Computed values

formula; symmetry; system; expt.; functional; remark; result
Hg₃S₂Se; P6₃mc; (0001) biaxial strain, ε = +3%; -; LDA; -; theoretical band gap 0.00 eV
In3Sc2N5; C2/m; +3% uniaxial strain along [001]; -; PET-OMAD-S (machine-learned potential); -; "strain energy per atom 9.983 meV atom⁻¹; uniaxial stress (tension positive) 8.918 GPa"
VW₂; P2₁/m; -; -; PET-OMat-S (machine-learned potential); -; "shear modulus (VRH average) 94.68 GPa; isotropic Young's modulus in the Voigt–Reuss–Hill (VRH) scheme 252.7 GPa; VRH Poisson's ratio 0.335; longitudinal sound velocity v_l (polycrystalline) 5.014 km s⁻¹; polycrystalline shear wave velocity 2.500 km s⁻¹; Debye characteristic temperature from elastic data 336.4 K"
ordered In₀.₅Ga₀.₅Bi; I-42d; -; -; PET-OMAD-S (machine-learned potential); -; "shear modulus (VRH average) 15.02 GPa; isotropic Young's modulus in the Voigt–Reuss–Hill (VRH) scheme 39.66 GPa; C11 49.22 GPa; C12 30.79 GPa; C13 30.50 GPa; C33 48.52 GPa"
CsLiLaRuO₆; F-43m; -; -; MACE-MPA-0 (machine-learned potential); -; V/N 15.9 Å^3/atom
Ba₃As₂Bi; P-62m; -; -; PBEsol; -; "C44 17.08 GPa; VRH Poisson's ratio 0.312; longitudinal sound velocity v_l (polycrystalline) 3.065 km s⁻¹; polycrystalline shear wave velocity 1.603 km s⁻¹; Debye characteristic temperature from elastic data 158.9 K"
FeCu₂Co₂Pt₄; Cm; -; -; PBEsol; -; "density of states within about 0.2 eV of the Fermi energy 0.883 states/eV per atom; spin polarisation in the vicinity of the Fermi level -56.91 %; maximum local spin moment 2.908 μB"
BaNiPb3; I4mm; on the lattice of BaNiSn3; -; r²SCAN; -; density of states within about 0.2 eV of the Fermi energy 0.334 states/eV per atom
Li₂VF₆; P-31m; -; -; BLYP; -; formation enthalpy -3.15 eV/atom
TaCo6Al5; Cmmm; -; -; PBEsol; -; "density of states within about 0.4 eV of the Fermi energy 0.569 states/eV per atom; spin polarisation in the vicinity of the Fermi level 20.99 %; maximum local spin moment 0.410 μB"
CaCrF₅; Immm; -; -; HSE06; -; theoretical band gap 5.28 eV
AuGa₄Sb; R-3m; fixed AuSn₄Sb cell; -; r²SCAN+SOC; -; theoretical band gap 0.00 eV
Fe4Pd4Ni5; I4/m; -; -; PET-OMat-S (machine-learned potential); -; formation enthalpy -0.05 eV/atom
C2HgN2O2; Cmce; at 3 GPa; -; rev-vdW-DF2; -; V/N 13.3 Å^3/atom
CrSbS₄; -; two-dimensional crystal; -; PBEsol; not the ground state; "average distance from each atom to its closest neighbor 2.395 Å; thickness between the outermost atoms 2.865 Å; unit cell dimension a 3.494 Å; lattice parameter b 6.106 Å; mean distance d_avg of the 4 nearest atoms from the Sb site 2.524 Å"
GaSb; P2/m; fixed GaBi cell; unstrained GaSb (F-43m): band gap 0.8 eV (80 K, optical absorption edge); HSE06; -; theoretical band gap 0.00 eV
Pd₄Cu₃Sn₂; C2/m; (100) biaxial strain, ε = -2%; -; BLYP; -; theoretical band gap 0.00 eV
Zr₂TiSi₂; P4/mbm; -; -; r²SCAN; -; V/N 17.7 Å^3/atom
YLuCd2P2O2; P2/m; on the lattice of YLuZn2P2O2; -; r²SCAN; -; theoretical band gap 0.97 eV
Ba₂ZnS₃; Pnma; +1.6% equibiaxial strain in (001), other strain components zero; unstrained Ba2ZnS3 (Pnma): band gap 3.18 eV (powder, optical absorption spectrum); GW (G0W0 from r²SCAN); -; theoretical E_g^dir 3.293 eV
Rb4HgP2; R-3m; -; -; PET-OMAD-S (machine-learned potential); -; lowest optical phonon frequency at Γ (imaginary shown as negative) 34.85 cm-1
Ga₂AlN₂Sb; Imm2; fixed Ga₂AlN₂As cell; -; rMS-RPBEl; -; density of states within about 0.2 eV of the Fermi energy 0.224 states/eV per atom
K₂AuCuSe₂; C2/m; -; -; r²SCAN; -; B_0 19 GPa
Co6NiTa2V2; P3m1; -1.5% biaxial strain in the (0001) plane; -; r²SCAN+rVV10; -; V/N 11.9 Å^3/atom
Sb₂Se₂Te; R-3m; uniaxial [11-20] strain of -2%; -; DD-RSH-CAM+SOC; -; theoretical E_g^dir 0.505 eV
HgVC4N4S4; I-4; -; -; vdW-DF-C09; -; net magnetic moment μ 0.08 μB per atom
LaYAl₂; Amm2; -; -; PBEsol; -; "density of states within about 0.2 eV of the Fermi energy 1.046 states/eV per atom; mean carrier speed at the Fermi energy 2.769 10⁵ m/s; ΔE relative to P4/mmm 42.56 meV atom⁻¹"
Ti₂NbHfSi₄; Pmmm; fixed Ti₂NbVSi₄ cell; -; r²SCAN; -; density of states within about 0.2 eV of the Fermi energy 0.481 states/eV per atom
Hf₃Rh₅; Pbam; -; -; r²SCAN; -; formation enthalpy -0.94 eV/atom
SiP2O7; P63/m; -1% biaxial strain in the (0001) plane; -; HSE06@PBE; -; theoretical band gap 8.20 eV
HfPd₂Se₆; C2/m; -; -; rev-vdW-DF2; -; theoretical band gap 0.00 eV
CH₄; I-43m; at 0.5 GPa; -; vdW-DF; doubtful; hole effective mass m_h* harmonically averaged over directions 2.165 m_0